{"compound": "FeGa2Te4 (iron gallium telluride)", "space_group": "#111", "method": "r2SCAN+rVV10", "calculated bandgap energy [eV]": 0.27}
{"compound": "Zn2Hg2S3Se", "space_group": "#25", "method": "PBE", "remark": "doubtful: the gap is so narrow that the bands may be inverted", "CBM effective mass [m₀]": 0.04}
{"compound": "orthorhombic cadmium metastannate", "method": "r2SCAN", "remark": "doubtful: it includes the strain energy of another functional's geometry", "heat of formation [eV per atom]": -1.69}
{"compound": "KScTi2O6 (potassium scandium titanium oxide)", "space_group": "#123", "method": "HSE06", "calculated bandgap energy [eV]": 2.83}
{"compound": "InAl2GaSe6", "system": "sheet, +2.4% biaxial strain in its plane", "method": "optB88-vdW", "calculated bandgap energy [eV]": 0.64}
{"compound": "ZrHfN2", "space_group": "P4/mmm", "method": "revTPSS", "D(E) averaged from about 0.2 eV below to about 0.2 eV above E_F [states/eV per atom]": 0.316, "Fermi velocity averaged over the Fermi surface [10⁵ m/s]": 9.942}
{"compound": "ordered GeS0.25Se0.75", "space_group": "#6", "system": "under 2 GPa pressure", "method": "rev-vdW-DF2", "calculated bandgap energy [eV]": 0.52, "expt.": "GeS0.25Se0.75 (alloy, Pnma): band gap = 1.27 eV (nanostructure, diffuse reflectance)"}
{"compound": "ReMoWSe9 (rhenium molybdenum tungsten selenide)", "space_group": "#156", "method": "PBE", "remark": "without LO-TO splitting", "maximum zone-center phonon frequency (no LO-TO splitting) [cm^-1]": 276}
{"compound": "ZrNbSi2", "space_group": "Pmmm", "method": "PW91", "D(E) averaged from about 0.2 eV below to about 0.2 eV above E_F [states/eV per atom]": 0.570, "Fermi velocity averaged over the Fermi surface [10⁵ m/s]": 5.160}
{"compound": "cadmium selenate", "space_group": "#63", "system": "uniaxially strained by +2.25% along [100]", "method": "r2SCAN", "volume [Å³ per atom]": 14.4}
{"compound": "SrIn2Se4", "space_group": "Cccm", "method": "PBEsol+D3(BJ)", "directional harmonic mean hole mass ⟨1/m_h*⟩⁻¹ [m₀]": 0.674}
{"compound": "Lu2Fe2O5 (lutetium iron oxide)", "space_group": "#55", "method": "PBE+U", "magnetic moment [Bohr magnetons per atom]": 0.00}
{"compound": "4H-silicon carbide", "system": "under biaxial strain of +2% in the (0001) plane", "method": "PBE", "low-frequency dielectric constant": 10.7, "expt.": "unstrained SiC (4H, P63mc): static permittivity = 10.2"}
{"compound": "CaSnO3", "space_group": "R-3", "system": "at 3 GPa", "method": "PBE+D3(BJ)", "volume [Å³ per atom]": 13.5, "expt.": "CaSnO3 (R-3) at ambient pressure: volume = 13.29 Å³/atom (diffraction)"}
{"compound": "AuSbSSe", "space_group": "#38", "system": "under 2 GPa pressure", "method": "PW91", "D(E) averaged from about 0.2 eV below to about 0.2 eV above E_F [states/eV per atom]": 0.236, "Fermi velocity averaged over the Fermi surface [10⁵ m/s]": 8.050}
{"compound": "LaRu3GeSi", "space_group": "#191", "method": "PBEsol", "volume [Å³ per atom]": 16.7}
{"compound": "Ru-Ni-Al compound RuNiAl2", "space_group": "#99", "method": "RPBE", "volume [Å³ per atom]": 13.1}
{"compound": "ordered Ga0.5Al1.5S3", "space_group": "#146", "system": "under biaxial strain of +0.8% in the (0001) plane", "method": "PBE", "low-frequency dielectric constant": 19.3}
{"compound": "PbSnAs2 (lead tin arsenide)", "space_group": "#160", "method": "PBE+D3", "remark": "doubtful: it includes the strain energy of another functional's geometry", "heat of formation [eV per atom]": 0.04}
{"compound": "InGaSSe", "system": "isolated sheet", "method": "optB86b-vdW", "remark": "doubtful", "valence band maximum below the vacuum level [eV]": 6.09}
{"compound": "GaB5N4P2", "space_group": "Amm2", "method": "PBE+D3(BJ)", "volume [Å³ per atom]": 12.0}
{"compound": "Fe-Co-Ni compound FeCoNi", "space_group": "#156", "system": "uniaxially strained by +1.5% along [0001]", "method": "PBEsol", "mean ε_trans [%]": -0.326}
{"compound": "HfWN2", "space_group": "P-6", "system": "+2.25% biaxial strain in the (0001) plane", "method": "LAK", "volume [Å³ per atom]": 12.2}
{"compound": "NaCoCl3 (sodium cobalt chloride)", "space_group": "#63", "system": "+1.6% (001) biaxial strain, out-of-plane dimension fixed", "method": "MACE-MPA-0 (machine-learned potential)", "strain energy per atom [meV/atom]": 2.555, "avg. in-plane stress (+ = tension) [GPa]": 1.145}
{"compound": "Li2TaNbO6 (lithium tantalum niobium oxide)", "space_group": "#123", "method": "r2SCAN+rVV10", "calculated smallest direct gap [eV]": 2.454}
{"compound": "MgZnSe2", "space_group": "P3m1", "system": "-1.6% biaxial strain in the (0001) plane", "method": "PBEsol+D3(BJ)", "volume [Å³ per atom]": 23.7}
{"compound": "Sc-Ni compound ScNi5", "space_group": "#191", "system": "uniaxially strained by -0.8% along [0001]", "method": "PBE", "lattice parameter a [Å]": 4.755, "unit-cell parameter c [Å]": 3.933, "calculated density [g/cm³]": 7.297, "average nearest-neighbor distance ⟨d_NN⟩ [Å]": 2.446, "shortest center-to-vertex distance in the Sc coordination polyhedron [Å]": 2.746, "longest center-to-vertex distance in the Sc coordination polyhedron [Å]": 3.085, "expt.": "unstrained ScNi5 (P6/mmm): a = 4.69, c = 3.887 Å (diffraction)"}
{"compound": "CdHg5Se6 (cadmium mercury selenide)", "space_group": "#6", "method": "revTPSS", "remark": "doubtful: it includes the strain energy of another functional's geometry", "heat of formation [eV per atom]": -0.21}
{"compound": "cubic Laves phase HfV2", "method": "PET-OMAD-S (machine-learned potential)", "volume [Å³ per atom]": 15.7, "expt.": "volume = 16.87 Å³/atom (diffraction)"}
{"compound": "Zr2CrRe2B6", "space_group": "C2/c", "method": "PBE", "highest spin moment of any atom [Bohr magnetons]": 0.000}
{"compound": "Ca3SnI8 (calcium tin iodide)", "space_group": "#156", "system": "under biaxial strain of +0.5% in the (0001) plane", "method": "rev-vdW-DF2", "strain energy per atom [meV/atom]": 0.171, "avg. in-plane stress (+ = tension) [GPa]": 0.163}
{"compound": "ordered MoS1.5Se0.5", "system": "isolated sheet, isotropic in-plane strain of +1.2%", "method": "Stillinger-Weber (force field)", "strain energy per atom [meV/atom]": 3.291, "avg. in-plane σ_2D (tension > 0) [N/m]": 1.466}